{"formula": "MoCr4 intermetallic", "sg": "I4/m, tetragonal", "case": "(100) slab, slab thickness = 12.9 Å", "xc": "hybrid DFT (HSE06)", "theoretical band gap [eV]": 0.0}
{"formula": "VHf2Se3Te3", "sg": "Cm, monoclinic", "case": "sheet, 1 monolayer", "xc": "rVV10", "theoretical band gap [eV]": 0.0}
{"formula": "UIrSi3", "sg": "I4mm", "experimental value": "band gap = 0 eV (a metal, no gap)", "xc": "HSE12s", "theoretical band gap [eV]": 0.0}
{"formula": "Mn2Ga2Sn", "sg": "P-3m1", "case": "(10-10) surface, 7.5 Å film", "xc": "PBEsol+DMFT", "theoretical band gap [eV]": 0.0}
{"formula": "OsSbTe", "sg": "P21/c, monoclinic", "xc": "mBJ", "theoretical band gap [eV]": 1.0}
{"formula": "Y3Sb2S", "sg": "P-3m1", "case": "(11-20) surface, 12.5 Å film", "xc": "hybrid DFT (HSE06)", "theoretical band gap [eV]": 0.0}
{"formula": "MgCd2Se3", "sg": "P-3m1", "xc": "hybrid DFT (HSE06)", "theoretical band gap [eV]": 1.0}
{"formula": "TiCoPt2Al2", "sg": "Pm", "xc": "r2SCAN+rVV10", "theoretical band gap [eV]": 0.0}
{"formula": "Au2AgZn intermetallic", "sg": "R-3m, rhombohedral", "case": "(10-10) slab, slab thickness = 8.4 Å", "xc": "SG4", "theoretical band gap [eV]": 0.0}
{"formula": "aluminum silicide (Al4Si)", "sg": "I4/m, tetragonal", "case": "(101) slab, slab thickness = 13.5 Å", "xc": "DFT (PBEsol)", "theoretical band gap [eV]": 0.0}
{"formula": "zirconium gallium oxide (Zr3GaO)", "sg": "Cmcm, orthorhombic", "case": "(100) slab, slab thickness = 5.2 Å", "xc": "DFT (r2SCAN)", "theoretical band gap [eV]": 0.0}
{"formula": "InCdSbSe", "sg": "R3m, rhombohedral", "xc": "hybrid DFT (HSE06)", "theoretical band gap [eV]": 0.4}